We ran HSE06 hybrid DFT on Li2Hf3O7 [P-1] and found that its net magnetic moment is 0.0 μB per atom.
We ran r2SCAN meta-GGA on Ni2VSi [#225] (remark: the magnetic order is undecided) and found that its net magnetic moment is 0.0 μB per atom.
When TlCl3 [#12] is calculated with r2SCAN+rVV10, the net magnetic moment is 0.0 μB per atom.
We ran r2SCAN+U on KFe2F5 [#139] and found that its net magnetic moment is 0.0 μB per atom.
We ran r2SCAN+U+rVV10 on FeWCl6 [#3] (remark: the magnetic order is undecided) and found that its net magnetic moment is 0.2 μB per atom.
When BaCa4Mg4In [#83] is calculated with DFT (PBE), the net magnetic moment is 0.0 μB per atom.
We ran r2SCAN meta-GGA on Cr2SeSBr [#62] and found that its net magnetic moment is 0.0 μB per atom.
When Pa2NTe2 [#164] is calculated with vdW-DF-cx (remark: the magnetic order is undecided), the net magnetic moment is 0.1 μB per atom.
When Ba2LuAlO5 [#194] is calculated with HSE06 hybrid DFT, the net magnetic moment is 0.0 μB per atom.
We ran r2SCAN+U on β-CrAsO4 (remark: the magnetic order is undecided) and found that its net magnetic moment is 0.5 μB per atom.
When Al2Cr2S5 [#166] is calculated with r2SCAN meta-GGA, the net magnetic moment is 0.0 μB per atom.
We ran r2SCAN+U on Na2CrCl4 [#72] and found that its net magnetic moment is 0.0 μB per atom.
When LiPF6 [#146] is calculated with r2SCAN meta-GGA, the net magnetic moment is 0.0 μB per atom.
When Cs2Zn2W3O12 [#146] is calculated with r2SCAN meta-GGA, the net magnetic moment is 0.0 μB per atom.
We ran r2SCAN meta-GGA on Na3GaGeO5 [#33] and found that its net magnetic moment is 0.0 μB per atom.
When PaB12 [#225] is calculated with r2SCAN meta-GGA, the net magnetic moment is 0.0 μB per atom.
When ZnSb2O6 [#162] is calculated with HSE06 hybrid DFT, the net magnetic moment is 0.0 μB per atom.
When SrLaFeO4 [P4/mmm] is calculated with r2SCAN+U, the net magnetic moment is 0.0 μB per atom.
When MoO2Br2 [#9] is calculated with vdW-DF3-opt2, the net magnetic moment is 0.0 μB per atom.
We ran r2SCAN meta-GGA on ThTi2O6 [C2/m] and found that its net magnetic moment is 0.0 μB per atom.
We ran r2SCAN meta-GGA on TiNi [#157] and found that its net magnetic moment is 0.2 μB per atom.
When MgFe2F7 [P1] is calculated with r2SCAN+U (remark: the magnetic order is undecided), the net magnetic moment is 0.0 μB per atom.
We ran r2SCAN+rVV10 on cubic perovskite BaRuO3 and found that its net magnetic moment is 0.4 μB per atom. In the lab, BaRuO3 (Pm-3m) shows a saturation moment per atom of 0.16 μB (3C cubic perovskite).
We ran r2SCAN meta-GGA on EuPS3 [P21/c] and found that its net magnetic moment is 1.4 μB per atom.